With r2SCAN, we obtain for Bi2S2Se (Pnnm, orthorhombic) an electron effective mass of 0.18 m0.
With r2SCAN+rVV10, we obtain for Hf2PtSe4Te2 (Cm, monoclinic) an electron effective mass of 0.82 m0.
With PBEsol, we obtain for zinc-blende CdSe (F-43m) (+0.75% uniaxial strain along [111]) an electron effective mass of 0.05 m0. Measurements on CdSe (F-43m) find an electron mass of 0.119 m_e (film, doped, 10.5 nm, 4.2 K, cyclotron resonance).
With LDA, we obtain for chalcopyrite CuGaS2 (I-42d) an electron effective mass of 0.15 m0. Measurements on it find an electron mass of 0.13 m_e (phase-shift-difference).
With r2SCAN, we obtain for NaAu3ZrTe4 (Imm2) an electron effective mass of 0.16 m0.
With r2SCAN+D3(BJ), we obtain for cinnabar-type HgSe (P3221, trigonal) (under 1 GPa) an electron effective mass of 0.60 m0. In experiments on HgSe (zinc blende, F-43m) at ambient pressure, the electron mass is 0.03 m_e.
With r2SCAN+D3(BJ), we obtain for AlSbSe (P21/m) an electron effective mass of 0.60 m0.
Calculations on Pb2GeCl6 (R-3m, rhombohedral) with r2SCAN+rVV10 yield an electron effective mass of 0.72 m0.
Calculations on C4H10N4Te2 (P-1, triclinic) (under 4 GPa) with r2SCAN+D3(BJ)-ATM yield an electron effective mass of 2.16 m0.
Calculations on Pb2SnS2Te (P-3m1, trigonal) with TASK yield an electron effective mass of 0.18 m0.
Calculations on CaSnCl4 (C2/m, monoclinic) with HSE06 yield an electron effective mass of 0.82 m0.
With rSCAN, we obtain for α-Mg2C3 (under biaxial strain of +1% in the (001) plane) an electron effective mass of 0.46 m0.
With GLLB-SC, we obtain for Li9BiSb2 (Immm, orthorhombic) (under biaxial strain of -1.5% in the (001) plane) (remark: doubtful) an electron effective mass of 0.36 m0.
Calculations on SrSnTeO6 (P312, trigonal) with r2SCAN yield an electron effective mass of 0.43 m0.
With r2SCAN+D4, we obtain for AgAu3Al4O8 (R-3m, rhombohedral) an electron effective mass of 0.64 m0.
With r2SCAN, we obtain for Cd3Be5Se4Te4 (R3m, rhombohedral) an electron effective mass of 0.20 m0.
Calculations on CdZn5Se4Te2 (P31m, trigonal) (under biaxial strain of +0.8% in the (0001) plane) with r2SCAN yield an electron effective mass of 0.12 m0.
Calculations on MgScInSiO6 (R3, rhombohedral) (at the lattice parameters of MgAlInSiO6) with r2SCAN yield an electron effective mass of 0.47 m0.
Calculations on C10H10Br4N2Pt (C2/m) (+3% shear strain between [001] and [010]) with rVV10 yield an electron effective mass of 2.80 m0.
With r2SCAN+D3(BJ), we obtain for ZnSiO3 (Pnma, orthorhombic) an electron effective mass of 0.34 m0.
With r2SCAN, we obtain for BaLi4As2 (R-3m, rhombohedral) an electron effective mass of 0.44 m0.
With r2SCAN+rVV10, we obtain for ordered Cs2Se0.25S0.25Te0.5 (P2/m, monoclinic) an electron effective mass of 0.33 m0.
Calculations on BaAl2TiO6 (P4/mmm) with LAK yield an electron effective mass of 1.12 m0.
Calculations on Pb2AlNbO6 (Fm-3m, cubic) with LDA yield an electron effective mass of 0.55 m0.
With PBEsol, we obtain for TlGaTe2 (Ama2, orthorhombic) (remark: doubtful: the gap is so narrow that the bands may be inverted) an electron effective mass of 0.24 m0.
Calculations on Ta4Os2NiPdSn4 (I-4, tetragonal) with PBEsol yield an electron effective mass of 0.65 m0.
Calculations on CdIn2SiO6 (R3, rhombohedral) (under uniaxial strain of +1.5% in the [0001] direction) with PBEsol yield an electron effective mass of 0.19 m0.
With HSE06, we obtain for Ba2BiTaO6 (R-3) (+2.4% shear strain between [1-100] and [0001]) an electron effective mass of 0.48 m0.
Calculations on MgGeAl2In2O8 (Cm, monoclinic) with r2SCAN yield an electron effective mass of 1.17 m0.
Calculations on C2P2Te3 (Pnma, orthorhombic) with LDA yield an electron effective mass of 0.43 m0.
With PBEsol, we obtain for tetragonal SrSnO3 (I4/mcm) (+1.5% biaxial strain in the (001) plane) an electron effective mass of 0.28 m0.
Calculations on Cs4Au2AsP (Amm2) (-2.4% uniaxial strain along [100]) with LDA (remark: doubtful) yield an electron effective mass of 0.41 m0.